Calculated properties

When triclinic Li₈Se₃SO₁₆ in P1 is calculated with r²SCAN+rVV10 (remark: doubtful: it includes the strain energy of another functional's geometry), the formation enthalpy is -1.75 eV per atom.
When an ultrathin sheet of rhombohedral CdCl₂ in R3̄m (number of layers: 3) is calculated with PBEsol+D3(BJ), the computed min. direct gap is 3.848 eV. Experiment gives bulk CdCl2 (R-3m) a band gap of 6.4 eV (single crystal, near-normal-incidence reflectance).
We ran r²SCAN on trigonal HfSiC₂ in P3m1 and found that its mh* (harmonic average over directions) is 1.053 m₀.
We ran PBEsol on the (110) face of chalcopyrite ZnSnP₂ in I4̄2d (7.9 Å thick film) and found that its valence band maximum below the vacuum level is 5.16 eV. Measurements on ZnSnP2 (I-42d) find an ionisation energy of 5.2 eV.
When tetragonal MnFeAl₂Sn₂ in P4̄m2 is calculated with PBEsol, the net spin moment is 0.37 Bohr magnetons per atom.
We ran rev-vdW-DF2 on a neutral Mg-on-Sn antisite (site 1 of 3) in MgSnO2 in Pm (24-atom cell, from the pure elements) and found that its formation enthalpy is -2.08 eV.
When a neutral native vanadium interstitial in cubic VNiSi in F4̄3m (24-atom supercell, referenced to the pure elements) is calculated with PBE, the formation enthalpy is 0.40 eV.
We ran PBEsol on a sheet of WMoTe4 in Pmma (3 layers) and found that its valence band maximum below the vacuum level is 4.77 eV.
We ran LDA on neutral N in an interstitial position in B2 RuAl in Pm3̄m (32 atoms/cell) and found that its N(E) within ~0.4 eV of EF is 0.674 states/eV per atom.
When a slab cut parallel to the (001) plane of MgHg₂ (thickness ≈ 14 Å, indices referred to the ordered cell, Cd substituted for the outermost Hg) is calculated with vdW-DF-C09, the computed Eg is 0.00 eV.
When an ultrathin sheet of CdI2-type HfS₂ (number of layers: 3) is calculated with rev-vdW-DF2, the conduction band minimum below the vacuum level is 5.34 eV.
When Ta3SiC4 in P-43m is calculated with LDA, the N(E) within ~0.4 eV of EF is 0.555 states/eV per atom.
We ran LDA on hexagonal Al₃Ge in P6₃/mmc and found that its N(E) within ~0.4 eV of EF is 0.435 states/eV per atom.
When the (112̄0) face of rhombohedral ordered HgS₀.₂Se₀.₄Te₀.₄ in R3m (8.8 Å thick film) is calculated with PBEsol, the valence band maximum below the vacuum level is 5.14 eV.
We ran PBEsol on the (010) face of monoclinic Mn₃As₂ in C2/m (3.5 Å thick film) and found that its workfunction is 4.44 eV.
We ran PBEsol on Ga at the Pt position (site 2 of 4) in monoclinic ordered PtNiGe₀.₇₅Si₁.₂₅ in Pm (Ga doping level: 25%) and found that its lattice constant a is 5.253 angstrom, its length of lattice vector b is 3.601 angstrom, its lattice parameter c is 11.98 angstrom, its avg. dopant–NN distance (10 neighbors) is 2.742 angstrom and its relative variation of the volume per atom is 2.049 %.